First-principles data

iodargyrite (AgI) was studied in optB88-vdW, where its volume per atom equals 36.4 Å³ per atom. Experimentally, it has a volume of 34.03 Å³/atom (diffraction). Within TM, KAgC₂ [P4/mmm, No. 123] is found to have a volume per atom of 23.2 Å³ per atom. Within r2SCAN, body-centered cubic V is found to have a volume per atom of 13.3 Å³ per atom. Experiment gives it a volume of 13.88 Å³/atom (diffraction). Within PBEsol, Zn₂InPN₄ [Pmn2₁, No. 31] is found to have a volume per atom of 11.5 Å³ per atom. Si₃C₂Ge [Cm, No. 8] was studied in PBEsol, where its volume per atom equals 13.4 Å³ per atom. Within PBEsol, Y4Zn3Ga [R-3m] is found to have a volume per atom of 21.9 Å³ per atom. Within PET-OMat-S (machine-learned potential), CaNi₄Si₂ [I4/mcm, No. 140] is found to have a volume per atom of 13.6 Å³ per atom. Within SevenNet-0 (machine-learned potential), RhNiP [P-62m, No. 189] is found to have a volume per atom of 12.2 Å³ per atom.